Computed values

wurtzite AlP (P63mc) by DFT-PBEsol → volume 20 Å³/atom
ordered MnSe0.5Te0.5 (P-4m2) by MACE-MPA-0 (machine-learned potential) (remark: not the ground state) → volume 30 Å³/atom
Gd2Zn2SiO7 (P-421m) by PBE+U → volume 13 Å³/atom
B2 RuAl (Pm-3m) by revTPSS → volume 13 Å³/atom; vs experiment: volume = 13.39 Å³/atom (diffraction)